| Formula | Space group | Case | Method | Remark | Result | lab value |
|---|---|---|---|---|---|---|
| SiGeCl4 | Pmn21 | - | HSE06+D3 | - | calculated smallest direct gap 2.946 eV | - |
| Cu2InMnSe4 | I-42m | - | PET-OMat-S (machine-learned potential) | - | formation energy -0.4 eV/atom | - |
| PbSnSeS | Pmm2 | under biaxial strain of +3% in the (100) plane, other dimensions fixed | SevenNet-l3i5 (machine-learned potential) | - | lowest q = 0 optical phonon frequency ν_opt (minus sign if imaginary) -117.5 cm^-1 | - |
| AgSiAs | R3m | - | DD-r2SCANH | - | calculated band gap 1.3 eV | - |
| KSeO2F | P21/m | - | OFR2 | - | V/N 18 Å³/atom | - |
| SrLaAsS | R3m | strained +5.4% in shear between [11-20] and [0001] | M06-SX | - | calculated band gap 1.3 eV | - |
| Ta2Mo3VC3 | P3m1 | in the unit cell of Ta2Nb3VC3 | DFT-PBEsol | - | ρ(300 K) 31 μΩ·cm | - |
| Zn4As2IBr | I-4 | under biaxial strain of +1.6% in the (100) plane, other dimensions fixed | GW (G₀W₀@HSE06) | - | calculated band gap 2.5 eV | - |
| BaIrRhP2 | I-4m2 | - | PET-OMat-S (machine-learned potential) | - | bulk modulus B0 87 GPa | - |
| WTiS2Se2 | P-6m2 | - | rVV10 | - | electronic density of states near the Fermi level (within about 0.2 eV) 0.196 states/eV per atom; G_VRH 24.16 GPa; Young's modulus (Voigt–Reuss–Hill average) 62.26 GPa; elastic stiffness coefficient c11 152.4 GPa; elastic stiffness coefficient c12 54.04 GPa; elastic stiffness coefficient c13 12.32 GPa | - |
| Ca2SnS3 | Immm | - | DFT-PBEsol | - | V/N 23 Å³/atom | - |
| La4Si3GeO14 | Pm | on the lattice of Y4Si3GeO14 | DFT-PBEsol | without LO-TO splitting | highest-frequency Γ mode without LO–TO splitting 1049 cm^-1 | - |
| GaAl4Sb5 | I-4m2 | - | optB86b-vdW | - | V/N 30 Å³/atom | - |
| gamma′-Co4N | - | - | DFT (LDA) | - | electronic density of states near the Fermi level (within about 0.2 eV) 1.443 states/eV per atom; spin polarisation of the electronic states near the Fermi level -74.18 %; maximum site-projected spin moment 1.851 Bohr magnetons | Co4N (Pm-3m): ordered moment = 1.48 μB (film, for Co, 300 K, XMCD) |
| Tl2ZrF6 | P-3m1 | biaxial ε∥ = +3%, (0001) plane | DFT-r2SCAN | without LO-TO splitting | highest-frequency Γ mode without LO–TO splitting 565 cm^-1 | - |
| HfNb2 | P-6m2 | - | DFT-PBEsol | - | elastic stiffness coefficient c44 -2.86 GPa; direction-averaged ωp 4.989 eV; Drude plasma frequency for light polarized in the basal plane 5.105 eV; free-carrier plasma energy in the c direction 4.749 eV; ρ × λ (directional average) 8.351 10⁻¹⁶ Ω m²; bulk resistivity × MFP, basal plane 7.603 10⁻¹⁶ Ω m² | - |